Within optB88-vdW, Al2MnPdPt2Ti2 in P-4m2 is found to have an electronic DOS in a window of about ±0.4 eV centered on the Fermi energy of 0.546 states/eV per atom.
Within PET-MAD-S 1.6 (machine-learned potential), Re substituting for Ti in 1T-TiS2 in P-3m1 (1 in 9) (remark: doubtful: it includes the strain energy of another functional's geometry) is found to have a substitution energy E_sub of 3.93 eV.
Within HSE, a neutral Ti vacancy (next to 3 C, 2 N and 1 O) in Ti8C4N3O in R-3m (32-atom cell) is found to have an electronic DOS in a window of about ±0.4 eV centered on the Fermi energy of 0.218 states/eV per atom.
Within r²SCAN, the Co2Sb2Sr (101) surface in I4/mmm (slab thickness = 12.0 Å) is found to have a WF of 4.70 eV.
Within GGA-PBEsol, a thin (100)-oriented layer of As2SrZn2 (approximately 8 Å thick, indexed in the ordered unit cell, with Sb on the outermost As sites) is found to have a calculated bandgap of 0.00 eV.
Within HSE, Fr2LiNa3P2 in Pm is found to have a calculated bandgap of 0.73 eV.
Within LDA, Al3CuGe2Mg3 in P31m is found to have an electronic DOS in a window of about ±0.4 eV centered on the Fermi energy of 0.272 states/eV per atom.
A neutral Pd antisite on the Au site (next to 1 Al, 7 Au and 4 Pd) in AlAu3Pd in C2/m (pure-element reservoirs, 30-atom supercell) was studied in GGA-PBEsol, where its ΔEf equals -0.25 eV.
The (11-20) surface of Mg2Cd3S3Se2 in R3m (8.3 Å film) was studied in r²SCAN, where its EA equals 3.83 eV.
Within r2SCAN+D4, CuGaO3SSr2 in P4/nmm is found to have a calculated bandgap of 1.19 eV. As measured, it has a band gap of 2.43 eV (powder, diffuse reflectance).
Within r2SCANh, Al2BaPo4 in I422 is found to have a calculated bandgap of 1.82 eV.
Within PET-OMat-S (machine-learned potential), Bi4Ca4Cs2KRb in I4mm is found to have a S-wave velocity of the polycrystalline material of 1.337 km s⁻¹ and a Debye temperature ΘD from the average sound velocity of 125.0 K.
Ba2CaS3SeSr in Pm was studied in r2SCAN-L (remark: doubtful: it includes the strain energy of another functional's geometry), where its mixing energy relative to Ba2SrCaSe4 and Ba2SrCaS4 in the P2/m structure equals 3.719 meV atom⁻¹.
the Al3In2PdY3 (10-10) surface in P-62m (slab thickness = 18.5 Å) was studied in r²SCAN, where its WF equals 3.54 eV.
Within GGA-PBEsol, a neutral vacancy on the I sublattice (4-fold site) in monoclinic cesium tetraiodocadmate in P21/m (simulation box of 28 atoms) is found to have a total magnetization of the cell of 1 μ_B and a largest atomic spin magnetic moment of 0.286 μ_B.
Within r2SCAN+SOC, the Ag2Cu3 (001) surface in I4/mmm (slab thickness = 8.7 Å) (remark: doubtful) is found to have a WF of 4.33 eV.
Within HLE16, CdZnSi2As4 in I-4 is found to have a directionally averaged hole effective mass (harmonic mean) of 0.208 m₀.
A neutral vacancy on the Ge sublattice (site 1 of 3) in CuGe4Ni3Y2 in P-4m2 (simulation box of 30 atoms) was studied in GGA-PBEsol, where its electronic DOS in a window of about ±0.4 eV centered on the Fermi energy equals 0.518 states/eV per atom.
Within Stillinger-Weber (force field), Cd2Hg3S5TeZn in P1 is found to have a volume of 25.4 Å³ per atom.
Within LDA, Lu substituting for Sc in a sheet of ScOBr (1 in 8) is found to have an EA of 4.25 eV.
Within r²SCAN, a neutral Cl interstitial in Sb3O4Cl in P2/c (32-atom cell, from the pure elements) is found to have a ΔEf of 1.73 eV.
Within HISS, the AgBaBiSe3 (010) surface in P21/m (slab thickness = 8.5 Å) is found to have a calculated minimum direct band gap of 2.358 eV.
CaP4Pd4Sr3 in Pmm2 was studied in GGA-PBEsol, where its S-wave velocity of the polycrystalline material equals 2.508 km s⁻¹ and its Debye temperature ΘD from the average sound velocity equals 303.1 K.
Within r²SCAN, a neutral Cr antisite on the Ni site in B2Cr2Ni in P4/mbm (simulation box of 40 atoms) is found to have an average outward displacement of the defect's nearest neighbors of 0.043 Å and a largest host-atom relaxation distance of 0.043 Å.
Within r2SCAN+D3(BJ), PdTaTe2 in P21/c is found to have a mean interlayer distance of 7.339 Å.
A P atom occupying a C lattice site in C2HfW2 in R-3m (1 out of 14) was studied in GGA-PBEsol, where its electronic DOS in a window of about ±0.4 eV centered on the Fermi energy equals 0.435 states/eV per atom.
A N atom occupying an O lattice site (3-fold site) in BiLuO4 in C2/c (1 out of 16) was studied in LDA, where its calculated occupied-unoccupied gap equals 0.249 eV.
the In3PdRh2Y3 (10-10) surface in P-62m (slab thickness = 6.5 Å) was studied in r²SCAN, where its WF equals 3.22 eV.
Au substituting for Al in gamma′-Ni3Al in Pm-3m (1 in 8) was studied in LDA (remark: doubtful), where its total magnetization of the cell equals 4.991 μ_B.
A two-dimensional structure of NbTe3 was studied in MS-B86bl, where its electronic DOS in a window of about ±0.4 eV centered on the Fermi energy equals 0.446 states/eV per atom.
Within BEEF-vdW, the InLa5Se4 (110) surface in I4/m (slab thickness = 13.7 Å) is found to have an electronic DOS in a window of about ±0.2 eV centered on the Fermi energy of 0.554 states/eV per atom.
Within GGA-PBEsol, Sn4Si3C in Cm is found to have a volume of 24.1 Å³ per atom.